DFT results

1. SnSiO4 in P2: PBEsol CBM effective mass 0.46 m_e
2. ZnTe in F-43m: r2SCAN lattice parameter a 6.112 Å, density 5.614 g/cc, average distance from each atom to its closest neighbor 2.647 Å; vs measured: a = 6.09 Å (zincblende, 300 K), density 5.636 g/cm³ (cubic, single crystal, 298 K)
3. ordered Ge1.5SnSi0.5N4 in Pm, monoclinic, [100] axis strained uniaxially by +3%: PBEsol+D3(BJ) CBM effective mass 0.23 m_e
4. ordered Hf0.5Zr0.5Ta0.5Nb0.5O4 in Cmm2, orthorhombic, [100] axis strained uniaxially by +1%: r2SCAN lattice parameter a 6.925 Å, cell length b 6.879 Å, c-axis length 6.233 Å, density 7.511 g/cc, average distance from each atom to its closest neighbor 2.036 Å, minimum distance from Ta to its nearest neighbors 2.011 Å
5. Pb3HgMgTe5 in R3m, rhombohedral, under 4 GPa: PBE cell volume per atom 29.9 A^3/atom
6. Pb3Zr2TiO9 in Amm2, orthorhombic, ε_biax = -4.5% in the (100) plane: MACE-MPA-0 (machine-learned potential) cell volume per atom 13.7 A^3/atom
7. lithium auride (LiAu) in R-3m, rhombohedral: PBEsol near-Fermi-level density of states (DOS, window half-width ≈ 0.2 eV) 0.287 states/eV per atom, average Fermi velocity 10.16 10⁵ m/s, energy relative to the P2/m phase 58.14 meV/atom
8. Zn3S2Se in P3m1, trigonal, ε_biax = +2.4% in the (0001) plane: HSE06@PBE theoretical minimum vertical band gap 2.505 eV
9. YScSi2O7 in C2, monoclinic: PBEsol (remark: without LO-TO splitting) ω_max(Γ) 1042 1/cm
10. TaCoCu in Cmcm, orthorhombic, under +1.5% shear between [001] and [010]: PBE near-Fermi-level density of states (DOS, window half-width ≈ 0.4 eV) 1.154 states/eV per atom, spin polarisation in the vicinity of the Fermi level -3.30 %, maximum site-projected spin moment 0.913 μB
11. NaCl-type mercury(II) selenide: PBEsol density 10.13 g/cc, average distance from each atom to its closest neighbor 2.841 Å, lattice parameter a 5.681 Å, shortest Hg nearest-neighbor distance 2.841 Å; vs measured: HgSe (F-43m): density 8.25 g/cm³ (300 K)
12. rhombohedral elemental antimony in R-3m, rhombohedral, [11-20] axis strained uniaxially by +1%: r2SCAN cell volume per atom 31.7 A^3/atom; vs measured: unstrained Sb (R-3m): volume 30.14 Å³/atom (diffraction)
13. CSi3 in P3m1, trigonal, uniaxial [0001] strain of +2.4%, laterally clamped: PBEsol (remark: doubtful) ΔE vs. the undeformed cell 7.576 meV/atom
14. stannic sulfide (SnS2) in I-42d, tetragonal, ε_biax = -4.5% in the (100) plane: HSE06@PBE theoretical band gap 2.42 eV; vs measured: unstrained SnS2 (phase not stated): band gap 2.18 eV (bulk)
15. ZrTa3C4 in C2/m, monoclinic, ε_biax = +0.5% in the (001) plane: PET-OMat-S (machine-learned potential) ΔE vs. the undeformed cell 1.117 meV/atom, average in-plane stress (tensile positive) 3.027 GPa
16. digallium trisulfide (Ga2S3) in R-3c, rhombohedral: PBE density 4.179 g/cc, average distance from each atom to its closest neighbor 2.415 Å, lattice parameter a 6.210 Å, c-axis length 16.82 Å, average distance from the Ga site to its 6 nearest neighbors 2.491 Å; vs measured: Ga2S3 (Cc): density 3.75 g/cm³
17. Bi3Te2O in P-3m1, trigonal: PBE+D3(BJ) bulk modulus 52 GPa
18. MnRuAs in P-62m, hexagonal, ε_biax = -1.5% in the (0001) plane: PBEsol total magnetic moment per atom 1.27 Bohr magnetons per atom; vs measured: unstrained MnRuAs (P-62m): net moment 1.32 μB/atom (from the saturation magnetisation)
19. BiSbSe3, sheet: MACE-MPA-0 (machine-learned potential) (remark: without LO-TO splitting) ω_max(Γ) 215 1/cm
20. V13Co3 in P4/mmm, tetragonal: MACE-MPA-0 (machine-learned potential) bulk modulus 204 GPa
21. Ni3Hg2Ga in P4/mmm, tetragonal, [110] axis strained uniaxially by +0.75%: PBE cell volume per atom 14.7 A^3/atom
22. NaHHf2O5 in Cm: PBE+D3(BJ) CBM effective mass 0.61 m_e
23. NiCu3Al4 in P4/mmm, tetragonal, ε_biax = +0.75% in the (110) plane: vdW-DF-C09 theoretical band gap 0.00 eV
24. Sc3InAl2N6 in C2, monoclinic, [001] axis strained uniaxially by -1%: rev-vdW-DF2 directionally averaged hole effective mass (harmonic mean) 0.535 m_e
25. W2MoSi6 in C222, orthorhombic, ε_biax = -1.2% in the (010) plane: LDA distance from Si to its farthest first-shell neighbor 2.685 Å, strain along the (010) plane normal 0.672 %
26. ordered Zr0.5Ti0.5O2 in I-4m2, tetragonal, ε_biax = -3% in the (001) plane: rigid-ion Morse (force field) (remark: without LO-TO splitting) ω_max(Γ) 1051 1/cm; vs measured: unstrained Zr0.5Ti0.5O2 (zirconium titanate, Zr/Ti disordered, Pbcn): highest zone-centre phonon 790 cm⁻¹ (powder, Raman spectroscopy)
27. tetragonal BaNi2As2 in I4/mmm, tetragonal, under 1.5 GPa: PBE lattice parameter a 4.131 Å, c-axis length 11.75 Å, density 6.701 g/cc, average distance from each atom to its closest neighbor 2.573 Å; vs measured: BaNi2As2 (I4/mmm) at ambient pressure: a = 4.142 Å
28. CoPt2Ni2Si4 in P3m1, trigonal, [0001] axis strained uniaxially by -1%: SevenNet-0 (machine-learned potential) cell volume per atom 14.0 A^3/atom
29. LiAsF6 in R-3, +3.38% shear strain between [11-20] and [1-100]: PBEsol ε(0) 5.8
30. NbV4Si3 in I4/mcm, +3.6% biaxial strain in the (001) plane: r2SCAN near-Fermi-level density of states (DOS, window half-width ≈ 0.4 eV) 0.717 states/eV per atom, average in-plane stress (tensile positive) 14.08 GPa
31. Zr2V3W4Mo in Cmm2, orthorhombic: rev-vdW-DF2 near-Fermi-level density of states (DOS, window half-width ≈ 0.2 eV) 0.978 states/eV per atom
32. ordered In0.25Sc0.5Al0.25N in I-4m2, tetragonal: AM05 theoretical minimum vertical band gap 1.463 eV